DFT results

According to PBE+D3(BJ), TaSnS4 (P-3m1) has a formation enthalpy of -0.66 eV per atom.
According to rSCAN, hexagonal silicon carbide (P6₃/mmc) has an average DOS within approximately ±0.2 eV of the Fermi level of 0.075 states/eV per atom.
According to GGA-PBEsol, ilmenite-type manganese titanate has a reciprocal of the direction-averaged inverse hole effective mass of 2.221 m_0 and a highest spin magnetic moment among all atomic sites of 4.139 Bohr magnetons. In the lab, it shows an ordered moment of 4.55 μB (trigonal, for Mn, 4.2 K).
According to LDA, cubic δ-bismuth oxide has a calculated density of 9.433 g/cm^3, an average nearest-neighbor distance ⟨dNN⟩ of 2.370 Å, a lattice constant a of 5.474 Å and a Bi-site bond length averaged over the 6 nearest neighbours of 2.370 Å. When Bi2O3 (Pn-3m) is measured, a = 5.45 Å (diffraction). When Bi2O3 (α (bismite), P21/c) is measured, the density is 9.371 g/cm³ (X-ray).
At the GGA-PBE level, rhombohedral Al₃LaO₆ (R3) shows an electron effective mass of 0.40 m_0.
At the vdW-DF-C09 level, WTaSTe3 (P3m1) (at 2 GPa) shows a V/N of 22.7 A^3/atom.
At the optB88-vdW level, orthorhombic ordered W₀.₅Mo₀.₅S₂ (Pmma) shows a reciprocal of the direction-averaged inverse hole effective mass of 0.685 m_0.
At the GGA-PBEsol level, hexagonal In₆GeS (P-6m2) (remark: doubtful: it includes the strain energy of another functional's geometry) shows a formation enthalpy of 0.12 eV per atom.